{"formula": "CuPt", "sg": "P4/mmm, #123", "measured": "CuPt (R-3m): Debye temperature = 314 K (from the low-temperature heat capacity, on a sample with 50.44 at.% Pt)", "xc": "PBEsol", "Debye temperature from elastic constants [K]": 291.9}
{"formula": "rock-salt NaCl", "sg": "Fm-3m", "xc": "PBEsol", "electron band mass [m_0]": 0.39}